Simulation summary

[HSE12+SOC] thorium nitride chloride (space group P4/nmm): calculated bandgap = 4.1 eV [measured: band gap = 3.79 eV (UV-vis diffuse reflectance)]
[GGA-PBEsol] Y2Zn4GaAl3 (space group P-4m2), neutral Y interstitial, 30-atom cell: N(E) within ~0.4 eV of EF = 0.323 states/eV per atom